Calculated properties

tetragonal CuO (space group #131), under biaxial strain of +4.5% in the (100) plane; PBE+D2; density of states within about 0.2 eV of the Fermi energy 0.565 states/eV per atom; Fermi velocity averaged over the Fermi surface 2.947 10⁵ m/s
orthorhombic P (space group #64), under biaxial strain of +1% in the (010) plane; PBE+D3(BJ); density of states within about 0.2 eV of the Fermi energy 0.041 states/eV per atom; strain-induced change in total energy 1.661 meV per atom; mean biaxial stress (tension positive) 1.586 GPa
cubic ZrO2 (space group #225); r²SCAN (remark: doubtful); average volume per atom 11.0 Å3/atom; vs experiment: volume = 10.99 Å³/atom (diffraction)
triclinic Cs4CaCo3F12 (space group #1); PBE+U; average volume per atom 17.9 Å3/atom
trigonal TaCrAlC (space group #164); r²SCAN; average volume per atom 12.7 Å3/atom
orthorhombic CrTiCN (space group #47); PBEsol; magnetization M 0.00 Bohr magnetons per atom
TiSi2NbC4 (space group P3m1), -2.4% biaxial strain in the (0001) plane, other dimensions held; RPBE; density of states within about 0.2 eV of the Fermi energy 0.312 states/eV per atom
NbPtS2Se2 (space group C2/m); rVV10; heat of formation -0.54 eV atom⁻¹
monoclinic BaPbZr2O6 (space group #6); LDA; electron effective mass m* 0.68 mₑ
tetragonal ordered Sc0.5In0.5N (space group #141), 15 GPa; PBEsol; calculated Eg^dir 2.031 eV
SnO, sheet; MACE-MPA-0 (machine-learned potential); heat of formation -1.35 eV atom⁻¹
hexagonal Ni2In; PBE; average volume per atom 14.2 Å3/atom; vs experiment: volume = 12.97 Å³/atom (diffraction)